Computed values

At the PBE+D3 level, As2Se3 (space group P21/c) shows a calculated E_g (direct) of 1.335 eV. In experiments on As2Se3 (phase not stated), the smallest direct gap is 2.0 eV (single crystal, 300 K, optical absorption).
According to GGA-PBE, Fe3NiAs2 (space group Pmc21, No. 26) has a cell length a of 3.685 Å, a cell length b of 6.835 Å and a length of lattice vector c of 5.984 Å.
At the PET-OMat-S (machine-learned potential) level, LaVN2 (space group P4/mmm, No. 123) (remark: not the ground state) shows a C44 of 93.63 GPa, a Poisson's ratio (Voigt–Reuss–Hill average) of 0.289, a longitudinal sound velocity v_l (polycrystalline) of 6.154 km s⁻¹, a polycrystalline shear wave velocity of 3.353 km s⁻¹ and a Θ_D (elastic) of 459.5 K.
At the GGA-PBE level, NbWTi2O8 (space group Imm2, No. 44) (+2% uniaxial strain along [010]) shows a distance from Ti to its farthest first-shell neighbor of 2.076 Å and a mean lateral strain ε_lat of -0.362 %.
At the GGA-PBEsol level, ordered In0.75Al0.25Sb (space group Pmm2, No. 25) (-0.75% biaxial strain in the (100) plane) shows a calculated E_g (direct) of 0.156 eV.
According to MS2, IrPt3Al4 (space group Pm) (remark: doubtful: it includes the strain energy of another functional's geometry) has a ΔH_f of -0.9 eV atom⁻¹.
At the GGA-PBEsol level, Be3ZnO4 (space group Amm2, No. 38) (+0.75% uniaxial strain along [010]) shows an average electron effective mass of 0.45 m₀.
According to DFT-LDA, hexagonal LiO (space group P63/mmc, No. 194) (+1.5% biaxial strain in the (0001) plane) has an average electron effective mass of 0.93 m₀.
At the GGA-PBE level, BiFe2SbO6 (space group Cm, No. 8) (-1% biaxial strain in the (100) plane) shows a maximum local spin moment of 3.918 μ_B, an energy relative to the unstrained structure of 1.501 meV atom⁻¹ and a mean in-plane stress (negative in compression) of -1.372 GPa.
At the r²SCAN level, a free-standing 2D crystal of SnGeRhVTe6 (+4.8% biaxial strain in its plane) (remark: doubtful) shows a conduction band minimum below the vacuum level of 4.9 eV.
According to GGA-PBE, Fe3Co5B4 (space group Amm2, No. 38) has a cell length a of 7.153 Å, a cell length b of 4.213 Å, a length of lattice vector c of 7.021 Å, a ρ of 7.933 g/cm³, a mean nearest-neighbour distance of 2.100 Å and a shortest bond length from Fe to its first coordination sphere of 2.145 Å.
At the PBE+D3(BJ) level, W2Mo2SSe7 (space group Cm, No. 8) shows a cell length a of 26.02 Å, a cell length b of 3.261 Å, a length of lattice vector c of 5.647 Å, a ρ of 8.123 g/cm³, a mean nearest-neighbour distance of 2.498 Å and a lattice parameter β (conventional cell) of 102.5 degrees.
At the r²SCAN level, NASICON-type RbSn2P3O12 (-0.8% uniaxial strain along [0001]) shows an average electron effective mass of 0.52 m₀.
According to PET-OMat-S (machine-learned potential), layered perovskite Sr2MoO4 has a cell volume per atom of 15 Å^3/atom.
According to GGA-PBEsol, FePt2Li (space group P4/mmm, No. 123) (remark: not the ground state) has an electronic density of states near the Fermi level (within about 0.2 eV) of 0.758 states/eV per atom, a ⟨v_F⟩ of 3.585 10⁵ m/s, an electron spin polarization in an energy window around E_F of -53.55 %, a G_H of 61.79 GPa, an isotropic Young's modulus in the Voigt–Reuss–Hill (VRH) scheme of 166.0 GPa and a C11 of 261.3 GPa.
At the r2SCAN+rVV10 level, Ni2Bi2S3Se3 (space group R3, No. 146) shows a ρ of 6.593 g/cm³, a mean nearest-neighbour distance of 2.420 Å, a cell length a of 6.311 Å, a length of lattice vector c of 19.02 Å and a mean Bi-site bond distance (CN = 4) of 2.842 Å.
According to PBE+D3(BJ), GeSSe (space group P3m1) has a G_H of 22.21 GPa, an isotropic Young's modulus in the Voigt–Reuss–Hill (VRH) scheme of 56.06 GPa, a C11 of 126.9 GPa, a C12 of 42.80 GPa, a C13 of 16.13 GPa and a C33 of 33.40 GPa.
According to DFT-LDA, TaS2 (space group P-3m1) (on the lattice of HfS2) (remark: without LO-TO splitting) has a maximum zone-center phonon frequency (no LO-TO splitting) of 343 cm^-1. In experiments on unstrained TaS2 (2H, P63/mmc), the highest zone-centre phonon is 404 cm⁻¹ (single crystal, 300 K, Raman spectroscopy).
According to GGA-PBE, ZnAg3 (space group Cmmm, No. 65) has a cell volume per atom of 17 Å^3/atom.
According to r²SCAN, CdHgSe2 (space group R3m) (remark: doubtful: it includes the strain energy of another functional's geometry) has an energy difference ΔE with respect to the P3m1 phase of -2.17 meV atom⁻¹.
According to PBE+D3(BJ), PbZnSSe (space group P3m1) (+1.5% uniaxial strain along [1-100]) has a cell length a of 3.957 Å, a length of lattice vector c of 15.14 Å, a ρ of 6.271 g/cm³, a mean nearest-neighbour distance of 2.556 Å, a shortest bond length from Se to its first coordination sphere of 2.763 Å and a distance from Se to its farthest first-shell neighbor of 2.815 Å.
According to GGA-PBE, InGa2AlO6 (space group Cm, No. 8) (-1.6% biaxial strain in the (001) plane) has an energy relative to the unstrained structure of 5.498 meV atom⁻¹ and a mean in-plane stress (negative in compression) of -4.734 GPa.
At the GGA-PBEsol level, Mo6NiS8 (space group R-3) shows a cell length a of 9.250 Å, a length of lattice vector c of 10.31 Å, a ρ of 5.806 g/cm³, a mean nearest-neighbour distance of 2.344 Å, a shortest bond length from S to its first coordination sphere of 2.140 Å and a distance from S to its farthest first-shell neighbor of 2.470 Å.
According to GGA-PBE, WFe2Al (space group Fm-3m, No. 225) (remark: not the ground state) has a frequency of the lowest Γ-point optical mode (negative values denote imaginary frequencies) of 181.4 cm^-1.
According to GGA-PBE, ordered Hf0.5Zr0.5O2 (space group I41/a, No. 88) (+1% uniaxial strain along [001], other dimensions held) has an energy relative to the unstrained structure of 0.723 meV atom⁻¹ and a tension-positive uniaxial stress of 2.479 GPa.
At the SevenNet-l3i5 (machine-learned potential) level, IrPdNi2Si4 (space group Pm, No. 6) shows a ΔH_f of -0.6 eV atom⁻¹.
At the revTPSS level, Mo shows a DOS at the Fermi level of 0.584 states/eV per atom, a ⟨v_F⟩ of 8.176 10⁵ m/s, a G_H of 133.9 GPa, an isotropic Young's modulus in the Voigt–Reuss–Hill (VRH) scheme of 346.4 GPa, a C11 of 496.5 GPa and a C12 of 170.6 GPa. When it is measured, the shear modulus is 120 GPa (polycrystal, arc-cast), the Young's modulus is 330 GPa (annealed), the C11 is 464 GPa (bcc) and the C12 is 172 GPa (bcc, single crystal, 300 K, adiabatic).
At the RPBE level, Ga6AlP3As4 (space group R3m, No. 160) (+1% biaxial strain in the (0001) plane) shows an average electron effective mass of 0.20 m₀.
According to MACE-MPA-0 (machine-learned potential), Ba2RuTaO6 (space group Fm-3m) has a longitudinal sound velocity v_l (polycrystalline) of 5.701 km s⁻¹, a polycrystalline shear wave velocity of 2.970 km s⁻¹ and a Θ_D (elastic) of 412.2 K.
At the GGA-PBEsol level, GaAlN2 (space group P3m1) (+2% uniaxial strain along [0001], other dimensions held) shows an average electron effective mass of 0.23 m₀.
According to r²SCAN, stannite Cu2CdSnSe4 (space group I-42m) (+2% uniaxial strain along [110]) has a calculated electronic band gap of 0.0 eV. As measured, unstrained Cu2CdSnSe4 (stannite, I-42m) has a band gap of 0.94 eV (direct).
According to PW91, BaSn2P2 (space group I4/mmm, No. 139) has an electronic density of states near the Fermi level (within about 0.2 eV) of 0.455 states/eV per atom.